FeCoF₆ (P2₁/c)
functional: r2SCAN+U
cell volume per atom: 12.7 Å³ per atom

VGa₄O₈ (C2/m)
functional: r2SCAN+U
cell volume per atom: 11.0 Å³ per atom

ThCu₂Sr₂Se₅ (C2/m)
functional: r2SCAN+rVV10
cell volume per atom: 24.7 Å³ per atom

Ag₃CaSi₂ (P6/mmm)
functional: r²SCAN
cell volume per atom: 19.2 Å³ per atom

EuLiS₂ (R3̄m)
functional: r²SCAN
cell volume per atom: 21.4 Å³ per atom

CrB-type GaLa
functional: r²SCAN
cell volume per atom: 28.0 Å³ per atom

K2TiF6 (P-3m1)
functional: GGA-PBE
cell volume per atom: 15.7 Å³ per atom
observed: volume = 14.63 Å³/atom (diffraction)

BeIr₂YB (F222)
functional: GGA-PBE
cell volume per atom: 15.4 Å³ per atom

ZnCu₄Zr₂ (R3̄m)
functional: r²SCAN
cell volume per atom: 15.2 Å³ per atom

AlCo₃Zr₂ (P3̄m1)
functional: r²SCAN
cell volume per atom: 14.8 Å³ per atom

RbSrAs (Pnma)
functional: r2SCAN+rVV10
cell volume per atom: 35.1 Å³ per atom

U₂Si (C2/m), nonmagnetic calculation
functional: r²SCAN
cell volume per atom: 19.4 Å³ per atom